DFT results

| Compound | Space group | Case | Method | Remark | Result | experimental value |
|---|---|---|---|---|---|---|
| Ti2SeO | P-62m | - | DFT (r2SCAN) | - | volume 13.7 Å³/atom | - |
| Ca2LuS3 | P-3m1, trigonal | - | PET-OMat-S (machine-learned potential) | - | shear modulus (Hill average) 44.90 GPa; Young's modulus (Hill average) 109.8 GPa; elastic constant C11 122.6 GPa; elastic constant C12 31.10 GPa; elastic constant C13 43.30 GPa; elastic constant C33 114.0 GPa | - |
| HRhS2 | Pmn2_1, orthorhombic | (010)-plane biaxial strain: -2% | HSE06+D3 | - | lattice constant a 3.455 Å; lattice constant b 7.992 Å; lattice constant c 4.497 Å; density 4.494 g/cm³; mean distance to the nearest neighbour 1.822 Å; shortest distance from Rh to its first shell of neighbours 2.303 Å | - |
| Sr2PbO4-type Cd2O4Sn | - | under biaxial strain of +2.4% in the (100) plane, other dimensions fixed | evGW@r2SCAN | - | calculated band gap 1.68 eV | - |
| wurtzite CSi | - | (11-20)-plane biaxial strain: +2.4% | DFT (LDA) | - | mean electronic relative permittivity 7.201; long-wavelength refractive index (mean over directions) 2.683 | unstrained CSi (2H, P63mc): refractive index 2.6686 (at 500 nm); unstrained CSi (P63mc): electronic permittivity 6.51 (in the basal plane, long-wavelength limit of Cauchy fit to measured indices) |
| GaHf3 | Pm-3n, cubic | - | DFT-PBEsol | - | Poisson's ratio (Hill average) 0.265; longitudinal speed of sound in a polycrystal 4.033 km/s; transverse speed of sound in a polycrystal 2.282 km/s; elastic Debye temperature 280.9 K | - |
| CuPt5 | Cmmm, orthorhombic | - | MACE-MPA-0 (machine-learned potential) | without LO-TO splitting | highest zone-center phonon 182 cm-1 | - |
| F6HgRbSc | P312, trigonal | - | DFT (r2SCAN) | without LO-TO splitting | highest zone-center phonon 479 cm-1 | - |
| AuGaS2 | I-42m, tetragonal | - | DFT-PBEsol | - | hole mass (harmonic mean over directions) 0.622 m_e; shear modulus (Hill average) 10.92 GPa; Young's modulus (Hill average) 29.57 GPa; elastic constant C11 60.09 GPa; elastic constant C12 49.91 GPa; elastic constant C13 12.87 GPa | - |
| ordered Sc0.5In0.5N | R-3m, rhombohedral | under 3 GPa pressure | DFT (r2SCAN) | - | lattice constant a 3.250 Å; lattice constant c 15.61 Å; density 6.551 g/cm³; mean distance to the nearest neighbour 2.267 Å; shortest distance from N to its first shell of neighbours 2.251 Å; longest distance from N to its first shell of neighbours 2.317 Å | - |
| AlAs3Ga2 | P3m1, trigonal | under 1 GPa pressure | WC | - | calculated band gap 0.74 eV | - |
| NiV2 | Fmmm, orthorhombic | - | DFT-PBEsol | - | bulk modulus 216 GPa | - |
| CrMnTa | Imma, orthorhombic | - | DFT-PBEsol | - | volume 13.1 Å³/atom | - |
| MgN4WZn2 | I-42m, tetragonal | - | PET-MAD-S 1.6 (machine-learned potential) | - | elastic constant C44 91.57 GPa; Poisson's ratio (Hill average) 0.294; longitudinal speed of sound in a polycrystal 5.934 km/s; transverse speed of sound in a polycrystal 3.205 km/s; elastic Debye temperature 461.0 K | - |
| BaGa3H3Sn3Sr2 | R3, rhombohedral | - | DFT (r2SCAN) | - | calculated band gap 0.75 eV | - |
| HgPdZr | P4/nmm, tetragonal | - | DFT-PBEsol | without LO-TO splitting | highest zone-center phonon 223 cm-1 | - |
| hexagonal CdTe | - | applied [11-20]–[1-100] shear of +4.5% | DFT (LDA) | - | energy relative to the unstrained cell 2.675 meV/atom; shear stress 0.574 GPa | - |
| CrIrNiPt | Pmmm, orthorhombic | - | r2SCAN+rVV10 | - | calculated band gap 0.00 eV | - |
| As2CsRbSr2 | P4mm, tetragonal | - | PET-MAD-S 1.6 (machine-learned potential) | - | volume 40.5 Å³/atom | - |
| SnSi6C2Ge5 | R3m | - | hybrid DFT (HSE06) | - | volume 18.9 Å³/atom | - |
| CdHg3MgTe5 | R3m, rhombohedral | - | hybrid DFT (HSE06) | - | calculated band gap 0.58 eV | - |
| β-Y2Si2O7 | C2/m | - | DFT (r2SCAN) | - | bulk modulus 149 GPa | Y2Si2O7 (γ, P21/c): bulk modulus 112 GPa (ceramic) |
| PbS4Sn2Zn | Cm, monoclinic | - | HSEsol | - | lowest optical phonon at the zone centre (negative if imaginary) 49.34 cm⁻¹ | - |
| CoNiZn2 | P4/mmm, tetragonal | - | DFT-PBEsol | - | volume 11.3 Å³/atom | - |
| ordered SnS1.5Te0.5 | P-3m1, trigonal | (0001)-plane biaxial strain: -0.5% | DD-r2SCANH | - | calculated smallest direct gap 1.389 eV | - |
| Bi2S2Te | C2/m | -1.5% uniaxial strain along [100] | rVV10 | doubtful: it relaxed to a cell whose proportions differ from the given one's by over 8% | lowest optical phonon at the zone centre (negative if imaginary) 42.73 cm⁻¹ | - |
| KScTe2 | P6_3/mmc, hexagonal | keeping the RbScTe2 lattice | DFT (LDA) | doubtful | static dielectric constant 18.0 | - |
| NbTaV3 | Cm, monoclinic | - | DFT (r2SCAN) | - | volume 15.3 Å³/atom | - |
| A-type O3Y2 | - | applied [0001]–[11-20] shear of +3.6% | DFT (r2SCAN) | - | lowest optical phonon at the zone centre (negative if imaginary) 139.5 cm⁻¹; mean electronic relative permittivity 4.113; long-wavelength refractive index (mean over directions) 2.028 | unstrained O3Y2 (Ia-3): electronic permittivity 3.7 (from n squared), refractive index 1.92 (mean index) |
| LuPt2Si2 | I4/mmm, tetragonal | keeping the LuCr2Si2 lattice | DFT-PBEsol | - | density of states within about 0.2 eV of the Fermi level 0.387 states/eV per atom | - |
| GaIn3N7Sc3 | R3m, rhombohedral | (0001)-plane biaxial strain: -0.5% | DFT-PBEsol | without LO-TO splitting | highest zone-center phonon 641 cm-1 | - |
| AlMoNb2W2 | C2/m, monoclinic | - | DFT-PBEsol | - | volume 16.0 Å³/atom | - |